Calculated properties

crystal  space group  system  theory  remark  result  measured
ordered AlP₀.₄As₀.₆  C2  -  GGA-PBEsol  without LO-TO splitting  highest zone-center phonon 419 cm⁻¹  -
AgGePSe  R3m  -  HSE12s  -  volume 23 Å³ per atom  -
CoMnCrSi  F4̄3m  -  r²SCAN  doubtful  Poisson's ratio (Hill average) 0.403; longitudinal speed of sound in a polycrystal 6.038 km/s; transverse speed of sound in a polycrystal 2.433 km/s; elastic Debye temperature 354.9 K  -
In₂Ga₄PSb₅  P3m1  -2.4% biaxial strain in the (11-20) plane  GGA-PBEsol  -  energy relative to the unstrained cell 10.56 meV/atom; mean in-plane stress, positive in tension -2.493 GPa  -
ordered Cd₀.₇₅Hg₀.₂₅Se₀.₅Te₀.₅  P3m1  -  PET-OMat-S (machine-learned potential)  -  bulk modulus 38 GPa  -
AlGaMgO₄  R3m  on the lattice of MgInAlO4  G0W0+BSE  -  refractive index at 589 nm with excitons 1.905  -
ordered AlP₀.₂₅As₀.₅Sb₀.₂₅  R3m  +3% uniaxial strain along [0001], other dimensions held  GGA-PBEsol  -  computed smallest direct gap 0.435 eV  -
Mg₅CaSe₆  Cm  -  r2SCANh  -  computed band gap 3.8 eV  -
CdAgKS₂  P2/c  -  mTASK  -  computed smallest direct gap 4.302 eV  CdAgKS2 (alloy, P-3m1): band gap 1.92 eV (diffuse reflectance)
PbSn₂Ta₃Se₆  P6̄2m  -  r²SCAN  -  formation energy -0.7 eV per atom  -
FeLa₂KO₆  R3̄  -  HSE  -  largest spin moment on one atom 2.844 μB  -
VTiGe  I4/mmm  -  GGA-PBEsol  without LO-TO splitting  highest zone-center phonon 326 cm⁻¹  -
Nb₂TiN₃  P6₃mc  -  PET-OMAD-S (machine-learned potential)  -  shear modulus (Hill average) 44.10 GPa; Young's modulus (Hill average) 124.0 GPa; elastic constant C11 250.2 GPa; elastic constant C12 185.8 GPa; elastic constant C13 196.4 GPa; elastic constant C33 370.0 GPa  -
BeRbAs  P6̄m2  -  GGA-PBEsol  without LO-TO splitting  highest zone-center phonon 532 cm⁻¹  -
Ba₃Se  R3̄m  -  r²SCAN  -  volume 54 Å³ per atom  -
ordered Si₀.₅Ge₀.₁₂₅Sn₀.₃₇₅  R3m  +1% biaxial strain in the (0001) plane  TM  -  density of states within about 0.2 eV of the Fermi level 0.168 states/eV per atom  -
CeNiO3  R-3c  -  PET-OMat-S (machine-learned potential)  not the ground state  lowest optical phonon at the zone centre (negative if imaginary) -85.35 cm⁻¹  -
ordered RbIn₀.₅Al₀.₅S₂  P2/m  -  r²SCAN  -  mean distance from the Al site to its 6 nearest neighbours 2.510 Å  -
zinc tungstate (ZnWO₄)  I4₁/a  -  r2SCAN+rVV10  -  density 7.965 g/cm³; mean distance to the nearest neighbour 1.842 Å; lattice constant a 4.813 Å; lattice constant c 11.28 Å; mean distance from the W site to its 4 nearest neighbours 1.804 Å  ZnWO4 (wolframite, P2/c): density 7.872 g/cm³ (298 K, X-ray diffraction)
TaW₂  Cmmm  -  GGA-PBEsol  -  volume 16 Å³ per atom  -
ordered Sr₀.₅Ca₀.₅S  R3̄m  +2% biaxial strain in the (10-10) plane  SCAN+rVV10  -  volume 26 Å³ per atom  -
ordered Ba₀.₂₅Ca₀.₇₅Te  Pm3̄m  -  vdW-DF-cx  -  formation energy -1.7 eV per atom  -
Al₃Cu₃Ag₂  R32  -  GGA-PBEsol  without LO-TO splitting  highest zone-center phonon 353 cm⁻¹  -
Ir₃V  Pm3̄m  +3% uniaxial strain along [001], other dimensions held  r²SCAN  -  density of states within about 0.2 eV of the Fermi level 0.513 states/eV per atom; mean Fermi velocity 4.996 10⁵ m/s; energy relative to the unstrained cell 20.62 meV/atom; uniaxial stress, positive in tension 15.58 GPa  -